[CAM-B3LYP] perovskite barium zirconium sulfide [Pnma, orthorhombic], geometry optimized at the r²SCAN+rVV10 level: computed Eg^dir = 4.40 eV [experiment: band gap = 1.92 eV (single crystal, 295 K, band-to-band photoluminescence)]
[revPBE] monoclinic YbKSiS4 [P2_1, monoclinic]: unit-cell parameter a = 6.575 Å, unit cell dimension b = 6.778 Å, c-axis length = 8.892 Å, lattice angle β = 106.59 degrees [experiment: a = 6.316, b = 6.557, c = 8.571 Å (single crystal, 298 K, single-crystal X-ray diffraction, on the paper's own axes)]
[rVV10] monoclinic ZrO2 [P21/c]: average volume per atom = 12 Å3/atom [experiment: volume = 11.88 Å³/atom (diffraction)]
[rVV10] alpha-Ti [P63/mmc]: unit-cell parameter a = 2.938 Å, c-axis length = 4.655 Å [experiment: a = 2.95, c = 4.69 Å (hcp, 293 K, derived from rounded cell volume and c/a)]
[MS2] C15 ZrCr2 [Fd-3m]: m_spin(Cr) = 0.00 Bohr magnetons
[rev-vdW-DF2] austenitic GaMnNi2: m_spin(Ni) = 0.36 Bohr magnetons, m_spin(Mn) = 3.27 Bohr magnetons [experiment: ordered moment = 0.24 μB (L2_1, for Ni, extrapolated to 0 K, polarised neutron scattering), ordered moment = 2.74 μB (L2_1, for Mn, extrapolated to 0 K, polarised neutron scattering)]
[vdW-DF2] α-iron tetraphosphide: unit-cell parameter a = 4.782 Å, unit cell dimension b = 14.147 Å, c-axis length = 7.262 Å, lattice angle β = 101.64 degrees
[OFR2] B1 calcium selenide: E_f = -2.1 eV atom⁻¹ [experiment: formation enthalpy = -88 kcal/mol (298 K)]
[BLYP] cubic CABB (remark: the highest of several): LO(Γ) frequency = 149 cm⁻¹
[B3LYP] double perovskite barium zinc tungstate: computed Eg^dir = 4.88 eV
[DFT-r2SCAN] B1 chromium mononitride: effective isotropic Young modulus Y = 470 GPa, isotropic Poisson's ratio = 0.208, elastic stiffness coefficient c11 = 611 GPa, elastic stiffness coefficient c12 = 97.0 GPa, elastic stiffness coefficient c13 = 97.0 GPa, elastic stiffness coefficient c33 = 611 GPa [experiment: Young's modulus = 400 GPa (B1-NaCl); CrN (Fm-3m): Poisson's ratio = 0.22 (film), C11 = 540 GPa (film, X-ray diffraction strain analysis of a polycrystalline coating)]
[PBE+D3] trigonal Ta4Ba5O15 [P-3m1, trigonal]: E_f = -3.1 eV atom⁻¹